DFT results

When MgSnN2 (Pmn21) is calculated with r2SCANh, the E_form is -0.38 eV atom⁻¹.
When CaMgZnAs2 (P-3m1) is calculated with DFT-r2SCAN, the E_form is -0.97 eV atom⁻¹.
When V3CrN4 (P-6m2, hexagonal) (ISPIN = 1) is calculated with DFT-PBE, the E_form is -0.99 eV atom⁻¹.
We ran DFT-PBE on In2LuLi (Fm-3m, cubic) and found that its E_form is -0.35 eV atom⁻¹.
We ran HSEsol on Al2MgSb2Te (Imm2, orthorhombic) and found that its E_form is -0.45 eV atom⁻¹.
When CrYbO3 (Pnma, orthorhombic) is calculated with DFT-r2SCAN, the E_form is -2.99 eV atom⁻¹.
When MnLu2Se4 spinel is calculated with r2SCAN+rVV10, the E_form is -1.75 eV atom⁻¹.
We ran r2SCAN+U on VCr2O7 (P6_3, hexagonal) and found that its E_form is -2.05 eV atom⁻¹.
When BiLa2H3 (P-3m1, trigonal) is calculated with DFT-r2SCAN, the E_form is -0.86 eV atom⁻¹.
When LiNbO3-type TiZnO3 (R3c, rhombohedral) is calculated with DFT-PBE, the E_form is -2.35 eV atom⁻¹. In experiments on TiZnO3 (R-3), the formation enthalpy is -309.1 kcal/mol (298 K).
When CrSbO4 (I4_1md, tetragonal) is calculated with r2SCAN+rVV10, the E_form is -2.02 eV atom⁻¹.
We ran DFT-r2SCAN on GaYRa2Te5 (P-1, triclinic) and found that its E_form is -1.51 eV atom⁻¹.
We ran DFT-r2SCAN on SnGaCuS4 (I-4, tetragonal) and found that its E_form is -0.59 eV atom⁻¹.
When NaLaMgSb2 (P21/m) is calculated with DFT-r2SCAN, the E_form is -0.96 eV atom⁻¹.
When ScZrAsTe (P63mc) is calculated with DFT-r2SCAN, the E_form is -1.38 eV atom⁻¹.
We ran DFT-r2SCAN on Rh8Zn (I4/mmm) and found that its E_form is -0.04 eV atom⁻¹.
We ran DFT-r2SCAN on ZnFe6As (Fm-3m, cubic) and found that its E_form is -0.03 eV atom⁻¹.
We ran DFT-r2SCAN on CsCuBF6 (Cmcm, orthorhombic) and found that its E_form is -2.74 eV atom⁻¹.
We ran DFT-r2SCAN on K4Si5 (I4, tetragonal) and found that its E_form is -0.04 eV atom⁻¹.
When V3Fe2O8 (Cmc2_1, orthorhombic) is calculated with r2SCAN+U+rVV10, the E_form is -2.18 eV atom⁻¹.
When Tl3Ca (Pm-3m, cubic) is calculated with DFT-r2SCAN, the E_form is -0.28 eV atom⁻¹.
We ran DFT-r2SCAN on Cs4PdSn4 (I222) and found that its E_form is -0.40 eV atom⁻¹.
When LiFeO2 (P21) is calculated with r2SCAN+U, the E_form is -1.91 eV atom⁻¹. Experimentally, LiFeO2 (alloy, Fm-3m) has a formation enthalpy of -750.7 kJ/mol (solution calorimetry).
When Li2FeCrO4 (P2/c) is calculated with DFT-PBE, the E_form is -1.82 eV atom⁻¹.